When Zn2Au8ScHf [P-1] (under 4.5 GPa) is calculated with HSE12s, the volume is 17.0 A^3/atom.

We ran optB88-vdW on MgSn3O4 [Amm2] and found that its volume is 18.1 A^3/atom.

We ran r²SCAN on WNb5C3N3 [P3m1] and found that its volume is 10.8 A^3/atom.

When InAl2Y6Zn3 [Immm] is calculated with PBEsol, the volume is 22.9 A^3/atom.

We ran HSE06 on FeAs2 (iron diarsenide) [Pnnm] and found that its volume is 14.7 A^3/atom. Experiment gives FeAs2 (Pnnm) a volume of 15.24 Å³/atom (diffraction).

When A15 AuV3 ((001) in-plane biaxial strain of -1.2%) is calculated with r2SCAN+SOC, the volume is 13.9 A^3/atom. Measurements on unstrained AuV3 (Pm-3m) find a volume of 15.57 Å³/atom (diffraction).

When VTa3C2 [Pm] is calculated with PET-OMAD-S (machine-learned potential), the volume is 12.9 A^3/atom.

We ran LDA on Pb3SnCa2Te6 [C2] and found that its volume is 31.4 A^3/atom.

We ran WC on Bi2CdSr2 [Cmc21] and found that its volume is 33.7 A^3/atom.

We ran MACE-MPA-0 (machine-learned potential) on Pd3Sc2Mg [P4/mmm] (under 2.5 GPa) and found that its volume is 17.1 A^3/atom.

We ran rSCAN on Li2RhGa [F-43m] and found that its volume is 13.2 A^3/atom. When Li2RhGa (F-43m) is measured, the volume is 13.72 Å³/atom (diffraction).

When Mo4WNb [P3m1] is calculated with PET-MAD-S 1.6 (machine-learned potential), the volume is 16.1 A^3/atom.

We ran HISS on AlPtCoTi [F222] and found that its volume is 13.4 A^3/atom.

We ran r²SCAN on ordered Mg0.5Zn0.5O [P-4m2] ((001) in-plane biaxial strain of -1.5%) and found that its volume is 11.7 A^3/atom.

We ran PET-OMAD-S (machine-learned potential) on Al6N5P [P31m] (+2.4% biaxial strain in the (0001) plane) and found that its volume is 12.2 A^3/atom.

We ran PBEsol on GaTiZr4 [P4/mmm] and found that its volume is 20.0 A^3/atom.

When Na3SeF [Pm-3m] is calculated with SevenNet-l3i5 (machine-learned potential), the volume is 18.3 A^3/atom.

When LiSr2NS [P4/mmm] is calculated with LDA, the volume is 19.6 A^3/atom.

We ran HISS on Ti4Si2CN [P-3m1] and found that its volume is 12.2 A^3/atom.

We ran OFR2 on HfSr2Se4 [I4/mmm] and found that its volume is 28.7 A^3/atom.

We ran PET-OMAD-S (machine-learned potential) on SnO2 (stannic oxide) [I-4] and found that its volume is 22.7 A^3/atom. In the lab, SnO2 (P42/mnm) shows a volume of 11.92 Å³/atom (diffraction).

We ran PBEsol on VTi3C2Si2 [P3m1] and found that its volume is 12.2 A^3/atom.

When α-gallium(III) nitride ([1-100] axis strained uniaxially by -1.2%) is calculated with PBEsol, the volume is 11.3 A^3/atom. When unstrained GaN (P63mc) is measured, the volume is 11.52 Å³/atom (diffraction).

When CsCl-type HfRh is calculated with MACE-MPA-0 (machine-learned potential), the volume is 17.5 A^3/atom. As measured, it has a volume of 16.80 Å³/atom (diffraction).

We ran PBEsol on AlGa5N4Sb2 [Pmm2] and found that its volume is 15.4 A^3/atom.

We ran MACE-MPA-0 (machine-learned potential) on PtSrSO6 [P312] and found that its volume is 13.0 A^3/atom.

We ran AM05 on BiInPt2Ti2 [I-42d] and found that its volume is 20.1 A^3/atom.

We ran PBEsol on NaHgSbTe4 [I-4] and found that its volume is 37.7 A^3/atom.

When MoTa7 [P4/mmm] is calculated with HSE06, the volume is 17.7 A^3/atom.

When tetragonal scheelite BiVO4 [I41/a] is calculated with HSEsol, the volume is 12.3 A^3/atom. Experimentally, BiVO4 (Pbcn) has a volume of 13.46 Å³/atom (diffraction).

We ran r2SCAN+SOC on MoSe3 (molybdenum triselenide) [Imma] and found that its volume is 23.0 A^3/atom.

When ZrCu2P2 [P-3m1] ([0001] axis strained uniaxially by +3%) is calculated with r2SCAN+SOC, the volume is 15.6 A^3/atom.